Simulation summary

1. indium monoselenide, nanosheet, uniaxial strain of +4% parallel to the shortest primitive vector: PBEsol lattice parameter a 4.163 Å, b 11.01 Å, ⟨d$_{NN}$⟩ 2.666 Å, height difference Δz between the highest and lowest atoms 3.298 Å, smallest first-neighbour distance of indium 2.666 Å, longest In bond length in the first coordination shell 2.758 Å
2. B1 indium(III) nitride: revPBE (remark: doubtful: so small a gap may close between the k-points) computed band gap E$_{g}$ 0.05 eV [experiment: InN (P63mc): band gap = 0.7 eV (photoluminescence)]
3. Fe$_{7}$PtPd$_{6}$ (P4/mmm), +1.5% isotropic strain within the (001) plane: PBEsol DOS near E$_{F}$ (about ±0.4 eV) 0.789 states/eV per atom, spin polarization near the Fermi level -61.45 %, largest atomic spin magnetic moment 2.933 μ_B, energy difference ΔE with respect to the unstrained lattice 5.018 meV/atom, average in-plane stress (tensile positive) 3.895 GPa
4. Ni6CuAl (P4/mmm): PBE (remark: doubtful: it includes the strain energy of another functional's geometry) formation energy per atom -0.17 eV/atom
5. lutetium niobate (P-4m2): PBE volume 11.3 Å^3/atom
6. MnPd$_{2}$Sb (Fm-3m), fixed MnNi$_{2}$Sb cell: PBEsol DOS near E$_{F}$ (about ±0.2 eV) 0.433 states/eV per atom, avg. Fermi velocity v$_{F}$ 5.803 10⁵ m/s, spin polarization near the Fermi level -17.67 %, elastic modulus C$_{11}$ 324.2 GPa, elastic modulus C$_{12}$ 362.4 GPa, elastic modulus C$_{44}$ 150.5 GPa
7. In$_{2}$GaAs$_{3}$ (Cc): PBE formation energy per atom -0.27 eV/atom
8. Li$_{2}$TaNbS$_{6}$ (R-3), -1.5% uniaxial deformation along [0001]: PW91 DOS near E$_{F}$ (about ±0.2 eV) 0.051 states/eV per atom